Simulation summary

FeO (space group P42/mmc), same cell size and shape as CuO / PBE / mean distance to the nearest neighbour: 1.957 Å / mean distance from the Fe site to its 4 nearest neighbours: 1.957 Å
BaCaHf2O6 (space group P4/mmm) / vdW-DF-cx / electron effective mass: 0.46 electron masses
Sr2PdO3 (space group Immm), [001] axis strained uniaxially by +1% / r²SCAN / lattice constant a: 3.528 Å / lattice constant b: 3.999 Å / lattice constant c: 12.95 Å / density: 5.990 g/cm³ / mean distance to the nearest neighbour: 2.191 Å / shortest distance from O to its first shell of neighbours: 2.000 Å; vs lab value: Sr2PdO3 (orthorhombic Sr2CuO3 type, Immm): a = 3.978, b = 3.531, c = 12.824 Å (295 K, powder XRD, on the paper's own axes); unstrained Sr2PdO3 (Immm): density = 6.06 g/cm³ (X-ray density, X-ray powder diffraction)
ScInGa2N4 (space group Pm) / PBEsol / hole mass (harmonic mean over directions): 0.438 m_e
PtPdNi2 (space group R3m) / EAM (force field) / lowest optical phonon at the zone centre (negative if imaginary): 65.35 cm⁻¹
TiVO3 (space group R3c), biaxially strained by -2.4% in the (11-20) plane, cell otherwise fixed / PBE / magnetic moment: 0.30 μB per atom
RuRhCo2 (space group C2/m), (100)-plane biaxial strain: +1% / PET-OMat-S (machine-learned potential) / volume: 12.7 Å³ per atom
HfS2O6 (space group Pa-3) / MACE-MPA-0 (machine-learned potential) / volume: 16.6 Å³ per atom
Ge3Si3N8 (space group R3) / LDA (remark: doubtful) / hole mass (harmonic mean over directions): 1.465 m_e
CsI (space group P63/mmc), P = 1 GPa / GW (G₀W₀@PBE) / calculated smallest direct gap: 6.110 eV; vs lab value: CsI (Pm-3m) at ambient pressure: band gap = 6.2 eV
NaLaZr2O6 (space group Amm2) / PBEsol / volume: 13.9 Å³ per atom
InGaTe2 (space group P-6m2) / PBE+D3(BJ) / lowest optical phonon at the zone centre (negative if imaginary): 18.41 cm⁻¹
VS (space group Cmcm) / HSE06 / calculated band gap: 0.00 eV
AuAgAl4 (space group Cccm) / PET-OMat-S (machine-learned potential) / volume: 17.8 Å³ per atom
15R-SiC (space group R3m), -0.5% biaxial strain in the (0001) plane / HSE06 / calculated smallest direct gap: 4.303 eV; vs lab value: unstrained SiC (3C, F-43m): smallest direct gap = 6.0 eV (298 K)
Zn2STe (space group P-4m2), -1% biaxial strain in the (001) plane / GW (G₀W₀@PBE) / calculated smallest direct gap: 1.549 eV
PbHgZn6S8 (space group P3m1), same cell size and shape as CdHgZn6S8 / PBE+D3(BJ) / hole mass (harmonic mean over directions): 0.501 m_e
KLuAlTaO6 (space group P4mm) / MACE-MPA-0 (machine-learned potential) / lowest optical phonon at the zone centre (negative if imaginary): -78.57 cm⁻¹
Al2AsPO8 (space group I-4), -1.2% biaxial strain in the (001) plane / PBEsol / calculated band gap: 4.69 eV
SnSi4Ge5 (space group I-4), +0.8% uniaxial strain along [001] / r²SCAN / volume: 22.6 Å³ per atom
La2Zr2O7 pyrochlore, [001] axis strained uniaxially by +4.5% / HSE06 / calculated smallest direct gap: 5.442 eV
K2V9O19 (space group C2/m) / r²SCAN / magnetic moment: 0.30 μB per atom
wurtzite AlSb / LDA (remark: doubtful: it includes the strain energy of another functional's geometry) / energy relative to the zinc blende structure: 7.05 meV/atom
WSn2S2Se4 (space group P3m1) / LDA / calculated band gap: 0.00 eV
NaBiO3 (space group C2/m) / r²SCAN / energy relative to the R-3c structure: -15.10 meV/atom
GaAl3N4 (space group P3m1), [0001] axis strained uniaxially by -1.6% / PBEsol / mean transverse strain: 0.344 %
CoCuSn2 (space group P-3m1), -1.5% biaxial strain in the (11-20) plane, other dimensions held / r²SCAN / calculated band gap: 0.00 eV
tetragonal SrTiO3, (001)-plane biaxial strain: -1% / PBE / lowest optical phonon at the zone centre (negative if imaginary): -149.6 cm⁻¹
SnPbSeTe (space group P4/mmm), [001] axis strained uniaxially by +3% / PBE / volume: 32.7 Å³ per atom
ZrSb2 (space group Fddd), (100)-plane biaxial strain: -2.25% / MACE-MPA-0 (machine-learned potential) / energy relative to the unstrained cell: 14.08 meV/atom / mean in-plane stress, positive in tension: -4.514 GPa
SnGeSb2Te5 (space group P1), P1 ordering, 56% unlike pairs / SevenNet-l3i5 (machine-learned potential) / formation energy: -0.13 eV per atom
γ-Ge3N4 / PBE / volume: 10.3 Å³ per atom